First-principles data

r2SCAN+rVV10+SOC predicts that Ba$_{2}$SrLa$_{3}$Ca$_{6}$ (I4mm) has a calculated E$_{g}$ of 0.00 eV.
PBEsol+SOC predicts that Mn$_{3}$ZnO$_{4}$ (P$\bar{4}$3m) (remark: not the ground state) has a calculated E$_{g}$ of 0.00 eV.
HSE03 gives PbGe$_{4}$S$_{2}$Se$_{3}$ (R3m) a calculated E$_{g}$ of 0.33 eV.
r2SCAN+D4 gives GaAl$_{2}$Te$_{3}$ (C2/m) a calculated E$_{g}$ of 1.72 eV.
DFT (r2SCAN) gives BaLu$_{2}$O$_{4}$ (Cmcm) a calculated E$_{g}$ of 3.22 eV.
DFT (LDA) predicts that NbTiB$_{4}$ (P6/mmm) has a calculated E$_{g}$ of 0.00 eV.
hybrid DFT (HSE06) gives Na3RbAg2Bi2 (Pm) a calculated E$_{g}$ of 0.70 eV.
hybrid DFT (HSE06) predicts that FeGaO$_{3}$ (P6$_{3}$/mmc) (remark: not the ground state) has a calculated E$_{g}$ of 3.23 eV. Measurements on FeGaO3 (Pna21) find a band gap of 2.7 eV (approximate value, photocatalyst sample).
mTASK predicts that ordered RbNa$_{0.5}$Li$_{0.5}$Te (P$\bar{4}$m2) (with the lattice vectors of Cs$_{2}$NaLiTe$_{2}$) has a calculated E$_{g}$ of 5.46 eV.
hybrid DFT (HSE06) predicts that Ni$_{3}$S (Cmcm) (+4.5% equibiaxial strain in (001)) has a calculated E$_{g}$ of 0.00 eV.
DFT (r2SCAN) predicts that Rb$_{2}$SrMgBi$_{2}$ (P$\bar{4}$m2) has a calculated E$_{g}$ of 0.87 eV.
HISS predicts that MnFe$_{2}$Co$_{3}$ (P4/mmm) has a calculated E$_{g}$ of 0.00 eV.
DFT (PBEsol) gives ordered Sc$_{0.5}$Al$_{0.25}$Ga$_{0.25}$N (C2/m) (+2.4% equibiaxial strain in (001)) a calculated E$_{g}$ of 1.12 eV.
HISS predicts that YSc$_{4}$GaN$_{6}$ (Pmmm) has a calculated E$_{g}$ of 1.86 eV.
DFT (PBEsol) predicts that FeCo$_{3}$Pt$_{2}$ (P2/m) has a calculated E$_{g}$ of 0.00 eV.
DFT (PBEsol) gives CsI (P6$_{3}$/mmc) a calculated E$_{g}$ of 3.86 eV. Measurements on CsI (Pm-3m) find a band gap of 6.0 eV (approximate, undoped).
PBE0 gives ZrSSe (P3m1) (at a pressure of 1.5 GPa) a calculated E$_{g}$ of 1.81 eV. Measurements on ZrSSe (P-3m1) find a band gap of 1.46 eV (single crystal, n-type, approximate).
hybrid DFT (HSE06) gives Ba2ZnSeO6 (Fm-3m) a calculated E$_{g}$ of 1.46 eV.
DFT (LDA) gives NbWSiP (Imm2) a calculated E$_{g}$ of 0.00 eV.
HISS+SOC predicts that γ-TaNO (uniaxial strain ε = -4.5% along [001]) has a calculated E$_{g}$ of 4.06 eV. Measurements on unstrained TaNO (C2/m) find an optical gap of 2.15 eV (roughly, at an unstated temperature).
WC gives InBiTe$_{2}$ (R3m) a calculated E$_{g}$ of 0.37 eV.
DD-r2SCANH gives Cs2LiAlCl6 (Fm-3m) (+0.75% biaxial strain in the (111) plane) a calculated E$_{g}$ of 7.31 eV.
hybrid DFT (HSE06) gives TlNO$_{3}$ (R3m) a calculated E$_{g}$ of 4.95 eV.
HSEsol predicts that BaAu$_{2}$AgZn$_{2}$ (P$\bar{3}$m1) has a calculated E$_{g}$ of 0.00 eV.
hybrid DFT (HSE06) gives Sn$_{3}$HfO$_{8}$ (C2/m) (with the lattice vectors of Sn$_{3}$GeO$_{8}$) a calculated E$_{g}$ of 4.68 eV.
HSEsol predicts that wurtzite CdTe (P63mc) has a calculated E$_{g}$ of 1.55 eV. In experiments on CdTe (wurtzite, P63mc), the band gap is 1.53 eV (nanostructure, micro-photoluminescence).
HISS+SOC predicts that PtS (P4$_{2}$/m) (+1.5% (001) biaxial strain, out-of-plane dimension fixed) has a calculated E$_{g}$ of 1.84 eV. As measured, unstrained PtS (P42/mmc) has an optical gap of 0.8 eV (300 K, direct).
GFN1-xTB (tight binding) predicts that B$_{2}$NP (Pmc2$_{1}$) (+3.6% (001) biaxial strain, out-of-plane dimension fixed) has a calculated E$_{g}$ of 2.05 eV.
DD-RSH-CAM predicts that cubic ZnS (-0.8% equibiaxial strain in (110)) has a calculated E$_{g}$ of 4.06 eV. In the lab, unstrained ZnS (zinc blende, F-43m) shows a band gap of 3.68 eV (direct, bulk).
DSH gives NaZn$_{2}$AlS$_{4}$ (I$\bar{4}$2m) a calculated E$_{g}$ of 4.47 eV.
HISS+SOC predicts that TiPdCu (I4mm) has a calculated E$_{g}$ of 0.00 eV.
evGW0@PBEsol gives ordered LiCl$_{0.5}$I$_{0.5}$ (I$\bar{4}$2d) (+1.5% equibiaxial strain in (001)) a calculated E$_{g}$ of 6.78 eV.